Simulation summary

crystal & space group & case & method & remark & calculated direct band gap [eV] & experiment \\
\hline
Sr2SeS(110) & P4/mmm, tetragonal & 9.3 Å film & r²SCAN & - & 2.887 & - \\
boron nitride (BN) & F-43m, cubic & - & PBE & - & 8.800 & BN (hexagonal (h-BN), P63/mmc): smallest direct gap = 6.45 eV (film, doped, 300 K, photocurrent excitation spectroscopy) \\
Mg2SnSiN4(100) & I-4, tetragonal & 4.7 Å film & HSE06 & - & 1.946 & - \\
WSeTe & P63mc, hexagonal & two-dimensional crystal, 3 layers & HSE06@PBE & doubtful: the step to a band edge, which was taken from another method's bands, may not hold here & 0.882 & - \\
Al2SeS & P3m1, trigonal & - & LDA & - & 2.275 & - \\
In3GaSe4 & Pm & - & r²SCAN+D3(BJ) & - & 0.755 & - \\
tetragonal silicon disulfide & - & - & PBE & - & 3.273 & - \\
Cd2SeTe(11-20) & R3m, rhombohedral & 4.5 Å film & HSE06@PBE & - & 2.667 & - \\
zirconium molybdate (ZrMo2O8) & P-3m1, trigonal & - & GLLB-SC & - & 5.543 & - \\
Al2PAs(11-20) & R3m, rhombohedral & 9.9 Å film & PBE0@PBE & - & 2.589 & - \\
MgZnO2 & R3m, rhombohedral & - & HSE06@PBE & - & 3.456 & MgZnO2 (alloy, P63mc): band gap = 4.5 eV (film) \\
SiGe & Pmma & - & TPSS & - & 0.653 & - \\